{"formula": "Na2ZrWS4", "sg": "P-6m2", "xc": "PBE", "lattice constant a [Å]": 3.522, "lattice constant c [Å]": 14.14, "density [g/cm³]": 4.911, "mean distance to the nearest neighbour [Å]": 2.595, "shortest distance from Zr to its first shell of neighbours [Å]": 2.606, "longest distance from Zr to its first shell of neighbours [Å]": 2.606}
{"formula": "Y5Sb3", "sg": "P63/mcm", "case": "+2% uniaxial strain along [1-100]", "xc": "WC", "density of states within about 0.4 eV of the Fermi level [states/eV per atom]": 0.770}
{"formula": "tetragonal tungstia", "sg": "P4/nmm", "case": "-1.5% equibiaxial strain in (110)", "observed": "unstrained WO3 (P4/nmm): volume = 13.83 Å³/atom (diffraction)", "xc": "PBE", "volume [Å³ per atom]": 13.9}
{"formula": "ordered KBr0.5I0.5", "sg": "P4/mmm", "xc": "LDA", "mean electron mass [electron masses]": 0.31}
{"formula": "triiron carbide", "sg": "Pnma", "case": "-1.5% equibiaxial strain in (100)", "observed": "unstrained Fe3C (Pnma): volume = 9.66 Å³/atom (4 K, diffraction)", "xc": "PBEsol", "volume [Å³ per atom]": 8.9}
{"formula": "orthorhombic NiGe", "sg": "Pnma", "xc": "PW91", "density of states within about 0.2 eV of the Fermi level [states/eV per atom]": 0.272}
{"formula": "zincblende molybdenum mononitride", "observed": "MoN (phase not stated): formation enthalpy = -17 kcal/mol", "xc": "r2SCAN+D3(BJ)", "energy of formation [eV per atom]": -0.14}
{"formula": "ordered MoSe1.5Te0.5", "sg": "P3m1", "case": "+1.6% equibiaxial strain in (0001)", "xc": "rev-vdW-DF2", "strain normal to the (0001) plane [%]": -0.766}
{"formula": "VSi3", "sg": "Pm-3n", "xc": "PW91", "computed band gap [eV]": 0.00}
{"formula": "TaNb2W4Al", "sg": "P4/mmm", "case": "+3.6% equibiaxial strain in (110)", "xc": "r2SCAN", "lattice constant a [Å]": 4.568, "lattice constant c [Å]": 6.582, "density [g/cm³]": 13.69, "mean distance to the nearest neighbour [Å]": 2.802, "shortest distance from Al to its first shell of neighbours [Å]": 2.842, "longest distance from Al to its first shell of neighbours [Å]": 2.842}
{"formula": "MgGeSb2", "sg": "Pna21", "case": "-1% biaxial strain in the (001) plane", "xc": "PBEsol", "computed band gap [eV]": 0.27}
{"formula": "CdZn2Te3", "sg": "P3m1", "xc": "LDA", "volume [Å³ per atom]": 29.3}